Simulation summary

PBEsol run on YCaNa3Te4 in P-43m finished: formation energy = -0.9 eV/atom
r2SCAN run on Sn4MgSe5 in R-3m finished: formation energy = -0.6 eV/atom
PET-OMat-S (machine-learned potential) run on InCo2Ta in P4/mmm finished: formation energy = -0.1 eV/atom
SCAN run on yttrium monoselenide in F-43m finished: formation energy = -1.6 eV/atom
GAM run on CoIrTi6 in I4/mmm (remark: doubtful: it includes the strain energy of another functional's geometry) finished: formation energy = -0.2 eV/atom
LDA run on CrAgTe2 in R-3m (remark: doubtful: it includes the strain energy of another functional's geometry) finished: formation energy = 0.2 eV/atom
PET-OMAD-S (machine-learned potential) run on CuLuBaS2Te in Cmcm finished: formation energy = -1.4 eV/atom
rev-vdW-DF2 run on Sn2TaS2Se4 in C2/m finished: formation energy = -0.5 eV/atom
PBEsol run on ilmenite-type zinc metastannate in R-3 finished: formation energy = -1.6 eV/atom
PBEsol run on In4GaAsSb4 in R3m finished: formation energy = -0.1 eV/atom
TM run on BiMgCsBr6 in P-31c (remark: doubtful: it includes the strain energy of another functional's geometry) finished: formation energy = -1.4 eV/atom
PBEsol run on Ga6NAs5 in P3m1 finished: formation energy = -0.2 eV/atom
PBEsol run on Sc2GeSe4 in P-1 finished: formation energy = -1.3 eV/atom
PET-MAD-S 1.6 (machine-learned potential) run on Ru4NbTa3 in I4/mmm finished: formation energy = -0.3 eV/atom
PBEsol run on In3AlGe4O14 in R-3m finished: formation energy = -1.8 eV/atom
PET-OMat-S (machine-learned potential) run on FePd3 in P63/mmc finished: formation energy = -0.1 eV/atom; vs measured: FePd3 (Pm-3m): formation enthalpy -63.99 kJ/mol (high-temperature direct synthesis calorimetry)
HSE06 run on AuNi2Hf2 in P4/mbm (remark: doubtful: it includes the strain energy of another functional's geometry) finished: formation energy = -0.6 eV/atom
MACE-MPA-0 (machine-learned potential) run on Cu6Al in C2/m finished: formation energy = -0.1 eV/atom
LDA run on anatase-type zirconia (remark: doubtful: it includes the strain energy of another functional's geometry) finished: formation energy = -3.8 eV/atom; vs measured: ZrO2 (baddeleyite, P21/c): formation enthalpy -1101 kJ/mol (298.15 K)
SG4 run on Mo5Ti3 in P4/mmm finished: formation energy = -0.1 eV/atom
MACE-MPA-0 (machine-learned potential) run on stillwellite-type barium borophosphate finished: formation energy = -2.8 eV/atom
MACE-MPA-0 (machine-learned potential) run on ScPb2TaO6 in P4/mmm finished: formation energy = -2.5 eV/atom
PBEsol run on Al7GaN2As6 in Pm finished: formation energy = -0.4 eV/atom
HSE06 run on ZrS in P63mc finished: formation energy = -1.2 eV/atom